Calculated properties

| compound | symmetry | case | experiment | functional | remark | work function φ [eV] |
|---|---|---|---|---|---|---|
| W3Ge2Si4 | - | (100) thin film, ~12 Å thick ({112} of the parent tetragonal lattice) | - | LDA | - | 4.90 |
| VCoCu intermetallic | Imm2 | (010) slab, film 14.0 angstroms in thickness | - | r2SCAN+rVV10 | - | 4.59 |
| Hf3TaTeSe7 | - | isolated sheet | - | GGA-PBE | doubtful | 4.92 |
| WC-type tantalum(III) nitride (11-20) | - | film 7.3 angstroms in thickness | TaN (phase not stated): work function 4.3 eV (film, approximate, gate metal) | GGA-PBEsol | - | 4.48 |
| hexagonal close-packed technetium (10-10) | - | film 7.1 angstroms in thickness | Tc (P63/mmc): work function 4.58 eV (polycrystal) | vdW-DF | - | 4.12 |
| monoclinic copper difluoride (010) | P21/c | film 7.0 angstroms in thickness | - | GGA-PBE | doubtful | 7.33 |
| ScAg intermetallic | - | (110) thin film, roughly 10 Å in thickness, outermost Sc sites occupied by La | - | GGA-PBEsol | - | 2.61 |
| Zn2BVAs4 (100) | I-4 | film 13.4 angstroms in thickness | - | PW91 | - | 4.57 |
| MgHgS2 (magnesium mercury sulfide) | P4/mmm | (110) slab, film 16.3 angstroms in thickness | - | GGA-PBEsol | - | 4.90 |
| HfTiSi2 (hafnium titanium silicide) | Pmc21 | (110) slab, film 9.0 angstroms in thickness | - | PW91 | - | 3.11 |
| Rb2Pd3Se4 (rubidium palladium selenide) | Fddd | (010) slab, film 8.5 angstroms in thickness | - | revPBE | - | 4.05 |
| PtPdSi2 (platinum palladium silicide) | Pmc21 | (010) slab, film 6.1 angstroms in thickness | - | GGA-PBEsol | - | 4.96 |
| hcp elemental cadmium (0001) | P63/mmc | film 7.9 angstroms in thickness | Cd (hexagonal close-packed, P63/mmc): work function 4.07 eV (photoelectric) | r²SCAN | - | 4.06 |
| MnFe2 | Fmmm | (001) surface, 11.9 Å film | - | GGA-PBE | - | 4.60 |
| MoSi2-type FeAl2 (100) | - | film 8.9 angstroms in thickness | - | r2SCAN+rVV10 | doubtful | 4.20 |
| ScVGe4 | F222 | (110) surface, 6.5 Å film | - | LDA | - | 4.21 |
| petříčekite (copper diselenide) | - | (010) slab, film 15.3 angstroms in thickness | - | GGA-PBEsol | - | 5.05 |
| palladium (001) | Fm-3m | film 9.8 angstroms in thickness | Pd (fcc, Fm-3m): work function 5.12 eV | r2SCAN+SOC | - | 5.07 |
| 2H graphite (carbon) | - | isolated sheet, 2L | C (graphene, P63/mmc): work function 4.34 eV (monolayer, film) | HSE | doubtful | 4.34 |
| TiSn2Se6 | C2/m | sheet, 2 layers | - | PBE+D3(BJ) | - | 5.65 |
| Cu | Fm-3m | (001) surface, 10.9 Å film | work function 4.59 eV (fcc, single crystal, (001) face) | GGA-PBEsol | - | 4.66 |
| silicon(IV) oxide | - | (110) thin film, roughly 9 Å in thickness, outermost O sites occupied by S | - | optB88-vdW | - | 3.96 |
| MoAl5 intermetallic | P6322 | (10-10) slab, film 8.5 angstroms in thickness | - | GGA-PBE | - | 4.10 |
| Rh2Al9 intermetallic | - | (001) thin film, roughly 9 Å in thickness, outermost Al sites occupied by Pt | - | revPBE | - | 4.48 |